At the r²SCAN level, CaLaAuZn (space group F-43m) shows a calculated bandgap energy of 0.0 eV.
At the HSE level, trigonal ZrTeS (space group P3m1) shows a calculated bandgap energy of 0.3 eV.
At the r²SCAN level, BaNiSnGe2 (space group I4mm) shows a calculated bandgap energy of 0.0 eV.
According to GW (G₀W₀@r2SCAN), WMoSe4 (space group P-3m1) has a calculated bandgap energy of 1.3 eV. Experimentally, Mo0.5W0.5Se2 (monolayer, P63/mmc) has an optical gap of 1.57 eV (monolayer, 300 K, photoluminescence).